Compound; Symmetry; System; experiment; Theory; Volume [Å³ per atom]
Al1 O6 Pb2 Ta1; Fm-3m; -; -; r²SCAN; 12.1
Ca3AgGa2; P4/mmm; -; -; HSE; 25.3
B2 La2 N2 Ni1 Pt1; P-4m2; -; -; SevenNet-0 (machine-learned potential); 13.8
cubic BaSnO3; -; -; volume 13.87 Å³/atom (diffraction); HSE; 14.0
InAu2Bi; Pm; at 4 GPa; -; r²SCAN; 22.0
Ge1 Hf2; I4/mcm; -; -; MS0; 18.8
Ca1 In2 O4; P21/m; -; -; SevenNet-0+D3(BJ) (machine-learned potential); 14.3
Al3 In2 N5; R-3m; -; -; MACE-MPA-0 (machine-learned potential); 10.3